Computed values

| compound | symmetry | lab value | method | result |
|---|---|---|---|---|
| Hg2AgBS4 | Pmn2_1 | - | DFT (r2SCAN) | calculated direct band gap 0.99 eV |
| YCl2 (yttrium dichloride) | R3m | - | r²SCAN+D4 | calculated direct band gap 1.48 eV |
| Cu3Ba2NaS5 | C2/m | - | hybrid DFT (HSE06) | calculated direct band gap 2.06 eV |
| Ga2Sr3As4 | C2/c | - | hybrid DFT (HSE06) | calculated direct band gap 1.47 eV |
| α-tetraphosphorus pentasulfide | - | - | hybrid DFT (HSE06) | calculated direct band gap 3.23 eV |
| GaCa3N3 | P6_3/m | - | hybrid DFT (HSE06) | calculated direct band gap 2.13 eV; D_calc 3.43 g/cc; energy relative to the most stable decomposition products -1 meV atom⁻¹ |
| In2K3Te4 | P1 | - | hybrid DFT (HSE06) | calculated direct band gap 1.90 eV; calculated band gap including spin-orbit coupling 1.69 eV |
| Li2Rb2SiO4 | P-1 | - | hybrid DFT (HSE06) | calculated direct band gap 5.82 eV |
| ZrP4O12 | Pbcn | - | hybrid DFT (HSE06) | calculated direct band gap 6.32 eV |
| Ge3P4 | P-43m | - | hybrid DFT (HSE06) | calculated direct band gap 0.81 eV; calculated band gap including spin-orbit coupling 0.77 eV |
| BiMg2O6As | Cmcm | - | hybrid DFT (HSE06) | calculated direct band gap 4.86 eV; calculated band gap including spin-orbit coupling 4.48 eV; D_calc 5.41 g/cc; energy relative to the most stable decomposition products 7 meV atom⁻¹ |
| Os2Ge3 | P-4c2 | - | hybrid DFT (HSE06) | calculated direct band gap 1.37 eV; calculated band gap including spin-orbit coupling 1.29 eV |
| GeAs2Se4 | R-3m | - | hybrid DFT (HSE06) | calculated direct band gap 0.89 eV |
| brannerite-type zinc metavanadate | - | smallest direct gap = 2.6 eV (powder, diffuse reflectance) | hybrid DFT (HSE06) | calculated direct band gap 3.82 eV |
| HgCaO2 | R-3m | - | hybrid DFT (HSE06) | calculated direct band gap 2.58 eV |
| Zr3Zn2O8 | P4_332 | - | hybrid DFT (HSE06) | calculated direct band gap 5.11 eV; D_calc 5.30 g/cc; energy relative to the most stable decomposition products 71 meV atom⁻¹ |